Computed values

crystal	symmetry	case	measured	theory	remark	volume [Å³/atom]
Ag2In2GaSn3	C222	biaxially strained by +2% in the (100) plane	-	GGA-PBEsol	-	22.7
Co2Ag2Rh3	Cm	-	-	HSEsol	doubtful: the cell isn't fully relaxed	14.1
Fe2NiAlC	P4/mmm	-	-	r²SCAN	doubtful	10.8
BaMoO4	I41/amd	-	BaMoO4 (I41/a): volume = 16.67 Å³/atom (298 K, diffraction)	r²SCAN	-	19.1
simple hexagonal Si	P6/mmm	P6/mmm before relaxation	Si (Fd-3m): volume = 20.02 Å³/atom (diffraction)	PBEsol+D3	-	14.7
C7H9NO2S	P1	+0.75% biaxial strain in the (100) plane	unstrained C7H9NO2S (P1): volume = 10.14 Å³/atom (295 K, diffraction)	r²SCAN+D3(BJ)	-	9.5
3R-TaS2	R3m	+0.5% biaxial strain in the (0001) plane	unstrained TaS2 (Fmm2): volume = 35.06 Å³/atom (diffraction)	BEEF-vdW	-	21.3
α-oxygen (O)	-	C2/m before relaxation	-	DFT-LDA	-	15.1
AlSeCl	Pmmn	-	-	rev-vdW-DF2	-	21.7
Sc4GaC2Sb	P-6m2	-	-	HSE	-	17.5
In2GaN3	P3m1	-	-	PET-OMat-S (machine-learned potential)	-	14.6
Ca3Ag2Sn	P4/mmm	-	-	HISS	-	27.0
InAl5P2As4	P3m1	pressurized to 2 GPa	-	GGA-PBEsol	-	22.3
Hf3Ni4Zn2	C2/m	-	-	GGA-PBEsol	-	14.6
InGaZnO4	R3m	-	-	PET-MAD-S 1.6 (machine-learned potential)	-	11.6
Ba3BiAs4	Immm	uniaxial strain ∥ [001]: +2.25%	-	rVV10	-	34.8